Crystal & Space group & System & Theory & Remark & Average volume per atom [Å^3/atom] & experiment \\
\hline
A15 SnV₃ & - & - & PET-OMat-S (machine-learned potential) & - & 15.3 & volume = 15.23 Å³/atom (diffraction) \\
Au₈Ni & I4/mmm & - & r²SCAN & - & 16.8 & - \\
ZnPt₂Fe & P4/mmm & - & MACE-MPA-0 (machine-learned potential) & - & 14.3 & - \\
NiIrSi₄ & R3̄m & under uniaxial strain of -0.8% in the [0001] direction & PET-OMAD-S (machine-learned potential) & - & 14.1 & - \\
fcc Ir & - & (110)-plane biaxial strain: -3% & GFN1-xTB (tight binding) & - & 14.8 & unstrained Ir (Fm-3m): volume = 14.15 Å³/atom (diffraction) \\
SnCd₂SSe₂ & P3̄m1 & - & mBEEF & - & 23.7 & - \\
BiAuO₂ & P2₁/m & - & MACE-MPA-0+D3(BJ) (machine-learned potential) & - & 17.4 & - \\
CoIr₂W & P4/mmm & - & SG4 & - & 13.4 & - \\
AlIrBa₂ & R3m & - & PBEsol & - & 35.2 & - \\
Pt₅Ni₂RuTi₂ & P4/mmm & - & PET-OMat-S (machine-learned potential) & - & 14.4 & - \\
AuCsO & I4/mmm & - & r2SCAN+D4 & - & 26.6 & volume = 26.54 Å³/atom (diffraction) \\
V2RhNi & P4/mmm & - & HSE06 & - & 12.5 & - \\
Mg6MnAs2 & P-62m & +0.75% uniaxial strain along [0001] & PET-OMat-S (machine-learned potential) & - & 19.7 & - \\
Ni₃Sb & P6₃/mmc & - & PET-OMat-S (machine-learned potential) & - & 12.9 & Ni3Sb (Pmmn): volume = 13.02 Å³/atom (diffraction) \\
Rb2MoWCl12 & R-3m & +4.5% biaxial strain in the (0001) plane & PBEsol & - & 29.3 & - \\
RuSrO₃ & P6₃mc & at 10 GPa & HSE06 & - & 12.2 & RuSrO3 (Pnma) at ambient pressure: volume = 12.08 Å³/atom (diffraction) \\
SnNi & C2/m & - & optB86b-vdW & - & 16.5 & SnNi (P63/mmc): volume = 18.18 Å³/atom (diffraction) \\
Cd4S2SeTe & I-42m & - & Stillinger-Weber (force field) & - & 27.7 & - \\
Ta2GaC MAX phase & P63/mmc & - & BLYP & - & 15.0 & - \\
Pd₂V₂GeSi & Pmc2₁ & - & HSE06 & doubtful & 15.0 & - \\
Al₃Fe₂Ce & P6/mmm & - & PBEsol & not the ground state & 15.9 & - \\
Ni₂Pd₂Ti₃P₄ & Pm & - & PBEsol & - & 13.9 & - \\
NO₂ & P1̄ & at 1.5 GPa & LDA & - & 9.9 & NO2 (P21/c) at ambient pressure: volume = 13.54 Å³/atom (228 K, diffraction) \\
Mg2GeO4 & I-42d & +1.5% biaxial strain in the (001) plane & PBEsol & - & 12.3 & unstrained Mg2GeO4 (Fd-3m): volume = 10.01 Å³/atom (diffraction) \\
Pt₁₂MnTi₃ & Im3̄m & - & PBEsol & - & 14.8 & - \\
GaSrSiH & P3m1 & (101̄0)-plane biaxial strain: -2.4% & PBEsol & - & 17.6 & unstrained GaSrSiH (P3m1): volume = 19.00 Å³/atom (diffraction) \\
RbVBr6 & F-43m & +3% uniaxial strain along [001] & r²SCAN & - & 35.2 & - \\
HgKO & C2/m & - & r²SCAN & - & 25.0 & - \\
Bi₂ScNaO₆ & R3 & - & PBEsol & - & 14.1 & - \\
ZrMgAg₂SeS₃ & Pm & - & r²SCAN & - & 21.9 & - \\
CSe₂ & P4₂/mnm & at 4 GPa & r2SCAN+D3(BJ) & - & 23.0 & - \\
CoCuAl4O8 & F-43m & - & PBEsol & - & 9.4 & - \\